{"formula": "Mn5Si", "sg": "Cmmm, #65", "case": "at 6 GPa", "xc": "PET-OMat-S (machine-learned potential)", "remark": "without LO-TO splitting", "highest phonon wavenumber at q = 0 (without LO–TO splitting) [1/cm]": 391}
{"formula": "AgCu2Ti", "sg": "P4mm, #99", "xc": "DFT-PBEsol", "remark": "without LO-TO splitting", "highest phonon wavenumber at q = 0 (without LO–TO splitting) [1/cm]": 251}
{"formula": "NbNi2", "sg": "Immm, #71", "case": "+3.6% biaxial strain in the (001) plane, other dimensions held", "xc": "DFT-r2SCAN", "remark": "without LO-TO splitting", "highest phonon wavenumber at q = 0 (without LO–TO splitting) [1/cm]": 210}
{"formula": "AuBiO6Sr2", "sg": "C2/m, #12", "xc": "MACE-MPA-0+D3(BJ) (machine-learned potential)", "remark": "without LO-TO splitting", "highest phonon wavenumber at q = 0 (without LO–TO splitting) [1/cm]": 642}
{"formula": "AlC2Hf", "sg": "P4/mmm, #123", "xc": "BEEF-vdW", "remark": "without LO-TO splitting", "highest phonon wavenumber at q = 0 (without LO–TO splitting) [1/cm]": 643}
{"formula": "LaO8ScTa2", "sg": "C2, #5", "case": "-3% biaxial strain in the (100) plane, other dimensions held", "xc": "DFT-r2SCAN", "remark": "without LO-TO splitting", "highest phonon wavenumber at q = 0 (without LO–TO splitting) [1/cm]": 842}
{"formula": "AlAuZr", "sg": "P63/mmc, #194", "case": "+1.5% uniaxial strain along [11-20]", "xc": "DFT-HSE06", "remark": "without LO-TO splitting", "highest phonon wavenumber at q = 0 (without LO–TO splitting) [1/cm]": 330}
{"formula": "CoSn4", "sg": "Ccce", "xc": "DFT-r2SCAN", "remark": "without LO-TO splitting", "highest phonon wavenumber at q = 0 (without LO–TO splitting) [1/cm]": 196}
{"formula": "Mo5Zr", "sg": "Cmmm, #65", "xc": "DFT-PBEsol", "remark": "without LO-TO splitting", "highest phonon wavenumber at q = 0 (without LO–TO splitting) [1/cm]": 262}
{"formula": "HgZn3Se4", "sg": "R3m", "xc": "DFT-HSE06", "remark": "without LO-TO splitting", "highest phonon wavenumber at q = 0 (without LO–TO splitting) [1/cm]": 233}
{"formula": "pyrite-type O2Sn", "case": "+2.25% shear strain between [110] and [001]", "xc": "rigid-ion Morse (force field)", "remark": "without LO-TO splitting", "highest phonon wavenumber at q = 0 (without LO–TO splitting) [1/cm]": 777, "expt.": "unstrained O2Sn (rutile, P42/mnm): highest zone-centre phonon = 776 cm⁻¹ (B2g Raman)"}
{"formula": "Cd3N2", "sg": "C2/m, #12", "xc": "PET-MAD-S 1.6 (machine-learned potential)", "remark": "without LO-TO splitting", "highest phonon wavenumber at q = 0 (without LO–TO splitting) [1/cm]": 481}
{"formula": "2H-S2Ta", "sg": "P63/mmc, #194", "case": "+3% uniaxial strain along [11-20]", "xc": "r²SCAN+D3(BJ)", "remark": "without LO-TO splitting", "highest phonon wavenumber at q = 0 (without LO–TO splitting) [1/cm]": 405, "expt.": "unstrained S2Ta (2H, P63/mmc): highest zone-centre phonon = 400 cm⁻¹ (Raman spectroscopy)"}
{"formula": "O2Zr", "sg": "P42/nmc, #137", "case": "+3% shear strain between [100] and [001]", "xc": "DFT-PBEsol", "remark": "without LO-TO splitting", "highest phonon wavenumber at q = 0 (without LO–TO splitting) [1/cm]": 642, "expt.": "unstrained O2Zr (tetragonal, P42/nmc): highest zone-centre phonon = 648 cm⁻¹ (powder, Raman spectroscopy)"}
{"formula": "Au2GaMn", "sg": "Fm-3m, #225", "xc": "HSEsol", "remark": "without LO-TO splitting", "highest phonon wavenumber at q = 0 (without LO–TO splitting) [1/cm]": 179}
{"formula": "BiInSe2", "sg": "R3m, #160", "xc": "DFT-PBEsol", "remark": "without LO-TO splitting", "highest phonon wavenumber at q = 0 (without LO–TO splitting) [1/cm]": 141}
{"formula": "C6MoSi4V", "sg": "P3m1, #156", "xc": "DFT-HSE06", "remark": "without LO-TO splitting", "highest phonon wavenumber at q = 0 (without LO–TO splitting) [1/cm]": 836}
{"formula": "CdP2", "sg": "Pna21", "case": "+1.2% biaxial strain in the (001) plane", "xc": "DFT-HSE06", "remark": "without LO-TO splitting", "highest phonon wavenumber at q = 0 (without LO–TO splitting) [1/cm]": 472, "expt.": "unstrained CdP2 (P43212): highest zone-centre phonon = 465.7 cm⁻¹ (single crystal, infrared reflectance)"}
{"formula": "Cu4InSc", "sg": "F-43m, #216", "case": "+2.4% uniaxial strain along [001], other dimensions held", "xc": "DFT-r2SCAN", "remark": "without LO-TO splitting", "highest phonon wavenumber at q = 0 (without LO–TO splitting) [1/cm]": 290}
{"formula": "Ca2FN2", "sg": "C2/c, #15", "xc": "PET-MAD-S 1.6 (machine-learned potential)", "remark": "without LO-TO splitting", "highest phonon wavenumber at q = 0 (without LO–TO splitting) [1/cm]": 1190}
{"formula": "O9Sr3Ti2Zr", "sg": "P-3m1, #164", "xc": "rigid-ion Morse (force field)", "remark": "without LO-TO splitting", "highest phonon wavenumber at q = 0 (without LO–TO splitting) [1/cm]": 899}
{"formula": "Ag3PS4", "sg": "P-43m, #215", "xc": "PET-MAD-S 1.6 (machine-learned potential)", "remark": "without LO-TO splitting", "highest phonon wavenumber at q = 0 (without LO–TO splitting) [1/cm]": 472}
{"formula": "GeMoO2", "sg": "R-3m, #166", "case": "-3% uniaxial strain along [11-20]", "xc": "HSE12s", "remark": "without LO-TO splitting", "highest phonon wavenumber at q = 0 (without LO–TO splitting) [1/cm]": 607}
{"formula": "S4SnY2", "sg": "C2/m, #12", "xc": "DFT-HSE06", "remark": "without LO-TO splitting", "highest phonon wavenumber at q = 0 (without LO–TO splitting) [1/cm]": 294}
{"formula": "CaCu2NSi2", "sg": "I4/mmm, #139", "xc": "DFT-r2SCAN", "remark": "without LO-TO splitting", "highest phonon wavenumber at q = 0 (without LO–TO splitting) [1/cm]": 995}
{"formula": "BeHg2SSe2", "sg": "P3m1, #156", "xc": "DFT-PBEsol", "remark": "without LO-TO splitting", "highest phonon wavenumber at q = 0 (without LO–TO splitting) [1/cm]": 592}
{"formula": "Ca6S5", "sg": "C2/m, #12", "xc": "DFT-r2SCAN", "remark": "without LO-TO splitting", "highest phonon wavenumber at q = 0 (without LO–TO splitting) [1/cm]": 267}
{"formula": "Co2Ge2Lu", "sg": "I4/mmm, #139", "case": "-1.5% uniaxial strain along [001]", "xc": "DFT-HSE06", "remark": "without LO-TO splitting", "highest phonon wavenumber at q = 0 (without LO–TO splitting) [1/cm]": 327}
{"formula": "S3Se3Sn2Zr", "sg": "P3m1, #156", "case": "+1.5% uniaxial strain along [11-20], other dimensions held", "xc": "rVV10", "remark": "without LO-TO splitting", "highest phonon wavenumber at q = 0 (without LO–TO splitting) [1/cm]": 301}
{"formula": "Ag2CuLa", "sg": "F-43m, #216", "xc": "DFT-PBEsol", "remark": "without LO-TO splitting", "highest phonon wavenumber at q = 0 (without LO–TO splitting) [1/cm]": 145}
{"formula": "HfS", "sg": "I41md, #109", "case": "-1% biaxial strain in the (001) plane", "xc": "DFT-r2SCAN", "remark": "without LO-TO splitting", "highest phonon wavenumber at q = 0 (without LO–TO splitting) [1/cm]": 364}
{"formula": "LiScPtSn", "sg": "F-43m", "xc": "MACE-MPA-0 (machine-learned potential)", "remark": "without LO-TO splitting", "highest phonon wavenumber at q = 0 (without LO–TO splitting) [1/cm]": 381}